Simulation summary

According to HSE06, monoclinic Y$_{4}$N$_{2}$S$_{2}$Se (C2/m, No. 12) has a volume of 21.7 A^3/atom.
At the HSE06 level, cubic BaSrAgBi (F$\bar{4}$3m, No. 216) shows a volume of 35.3 A^3/atom.
According to revTPSS, cubic Tl$_{3}$OI (Pm$\bar{3}$m, No. 221) has a volume of 29.3 A^3/atom.
According to LDA, cubic Rb$_{3}$TeF (Pm$\bar{3}$m, No. 221) has a volume of 31.0 A^3/atom.
At the rigid-ion Morse (force field) level, rock-salt baria shows a volume of 20.8 A^3/atom.
According to r²SCAN, MoPt2-type VPt$_{2}$ (-1% biaxial strain in the (001) plane) has a volume of 14.2 A^3/atom. In experiments on unstrained VPt2 (Immm), the volume is 14.39 Å³/atom (diffraction).
At the BLYP level, rhombohedral Cs$_{3}$PS$_{3}$ (R3m, No. 160) (-1.5% uniaxial strain along [1-100]) (remark: doubtful: it relaxed to a cell whose proportions differ from the given one's by over 8%) shows a volume of 40.1 A^3/atom.
At the MACE-MPA-0+D3(BJ) (machine-learned potential) level, monoclinic Ag$_{2}$Zn$_{2}$TeO$_{6}$ (C2/m, No. 12) shows a volume of 14.2 A^3/atom.
At the PBEsol level, tetragonal EuAl$_{2}$GaSi (I4mm, No. 107) shows a volume of 18.9 A^3/atom.
According to LDA, Cd3ZnSe4 (Cm) has a volume of 26.0 A^3/atom.
At the r²SCAN level, Rh2NiAl3 (P4/mmm) shows a volume of 12.7 A^3/atom.
According to PET-MAD-S 1.6 (machine-learned potential), rhombohedral barium metagermanate (BaGeO$_{3}$) (R$\bar{3}$, No. 148) (+1% biaxial strain in the (11-20) plane) has a volume of 14.3 A^3/atom.
According to r2SCAN+SOC, monoclinic HgTlInSnI$_{4}$ (Cm, No. 8) has a volume of 39.0 A^3/atom.
According to TPSS, rhombohedral ordered Sc$_{0.5}$Al$_{0.5}$N (R3m, No. 160) has a volume of 12.6 A^3/atom.
According to LDA, rhombohedral Mg$_{2}$HgZn$_{2}$O$_{5}$ (R3m, No. 160) has a volume of 12.4 A^3/atom.
According to r²SCAN, cubic CaAgSb (F$\bar{4}$3m, No. 216) has a volume of 26.2 A^3/atom. Experiment gives CaAgSb (Pnma) a volume of 24.75 Å³/atom (diffraction).
At the PBEsol level, Li3AgBr4 (I-42m) shows a volume of 25.5 A^3/atom.
At the PBEsol+D3(BJ) level, Sn4SiGe3 (Cm) (-0.5% uniaxial strain along [001]) shows a volume of 27.8 A^3/atom.
According to HSE06, In2Te (Cmcm) (+2% biaxial strain in the (100) plane) has a volume of 32.1 A^3/atom.
At the HSE06 level, hexagonal LaGaAl (P$\bar{6}$m2, No. 187) shows a volume of 24.6 A^3/atom.
At the HISS level, tetragonal TaAuPtPd (I$\bar{4}$m2, No. 119) shows a volume of 15.7 A^3/atom.
According to HSE06+D3(BJ), As4S3O (P1) has a volume of 20.8 A^3/atom.
According to r²SCAN, LiICl2 (R-3m) (remark: doubtful: it relaxed to a cell whose proportions differ from the given one's by over 8%) has a volume of 34.4 A^3/atom.
At the PBEsol level, tetragonal BeCN$_{2}$ (I$\bar{4}$m2, No. 119) (-2% uniaxial strain along [001]) shows a volume of 9.4 A^3/atom.